Benchmark for Zr11Sb18 (I-42d)

Volume. Calculations give 24.25 Å³/atom with r2SCAN meta-GGA. Experiment gives 23.73 Å³/atom (293 K, diffraction).